Computed values

r2SCAN gives a neutral Fr interstitial in FrMnSb (space group P4/nmm) (24-atom cell) a largest atomic shift in the host crystal of 0.651 angstrom.
r2SCAN predicts that a (0 1 0) slab of Sr₃In₄Al₂ (space group C2/m) (7.3 Å film) has a near-Fermi-level density of states (DOS, window half-width ≈ 0.2 eV) of 0.674 states/eV per atom.
HSE06 gives a neutral missing Se atom in W₃MoS₆Se₂ (space group P6̄m2) (36-atom cell, from the pure elements) (remark: doubtful: it includes the strain energy of another functional's geometry) a formation enthalpy of 2.71 eV.
r2SCAN gives a neutral Ge-on-Sc antisite in ScGe₃ (space group Cmcm) (32-atom cell, Ge-rich) a formation enthalpy of 2.77 eV.
r2SCAN gives the neutral In self-interstitial in ScIn₆GaN₈ (space group Pm) (32-atom cell, from the pure elements) (remark: doubtful: it includes the strain energy of another functional's geometry) a formation enthalpy of 6.65 eV.
PBEsol predicts that RaMnTeO₆ (space group P312) has a maximum atom-resolved spin moment of 2.494 μB.
HSE06 gives Mg₅CdSe₆ (space group C2/m) a ΔHf of -1.26 eV atom⁻¹.
PBEsol predicts that Mo at the Hf position (13-fold site) in Hf₄Pd (space group I4/mmm) (1 in 20) has a ΔE_sub of 1.09 eV.
HISS gives a (010) film of Sc2Ni2Zn (about 8 Å thick (on the ordered crystal's own axes), with Ir for the outermost Ni) a near-Fermi-level density of states (DOS, window half-width ≈ 0.2 eV) of 0.424 states/eV per atom.
r2SCAN gives O at the S position (next to 6 Sr) in Sr₄PbS₅ (space group I4/mmm) (1 in 25) a cell parameter a of 4.241 angstrom, a c of 30.01 angstrom, a ⟨d⟩ from the doped site to its 6 NNs of 2.823 angstrom and a relative change in volume per atom of -1.530 %.
HSE12 gives Hf3Ti2S5Se5 (space group Cm) a computed Eg^dir of 0.964 eV.
HSE06 predicts that Bi at the Te position in CuInTe₂ (space group I4̄2d) (12.5% Bi) has a computed widest gap in the density of states around EF of 0.349 eV and a computed electronic gap between occupied and empty levels of 0.000 eV. Experiment gives undoped CuInTe2 (I-42d) a band gap of 0.96 eV.
HSEsol predicts that K at the Sr position in SrZn₅ (space group P6/mmm) (1 in 6) has a near-Fermi-level density of states (DOS, window half-width ≈ 0.4 eV) of 0.333 states/eV per atom.
optB88-vdW gives the (110) surface of Y8C4Bi (space group C2/m) (6.9 Å film) a near-Fermi-level density of states (DOS, window half-width ≈ 0.2 eV) of 0.688 states/eV per atom.
HSE06 predicts that a neutral missing Nb atom in Hf₂TaNbC₄ (space group R3̄m) (32-atom cell, from the pure elements) (remark: doubtful: it includes the strain energy of another functional's geometry) has a formation enthalpy of 7.39 eV.
GFN1-xTB (tight binding) predicts that SnSi₂N₄ (space group P2₁/m) (remark: doubtful: it relaxed to a cell whose proportions differ from the given one's by over 8%) has a mh* (harmonic average over directions) of 2.927 m₀, a Hill shear modulus of 54.20 GPa, an E_VRH of 139.7 GPa, a frequency of the highest optical mode at Γ in the computed cell of 924.1 cm^-1, a ν (Hill average) of 0.289 and a HV (empirical estimate) of 8.184 GPa.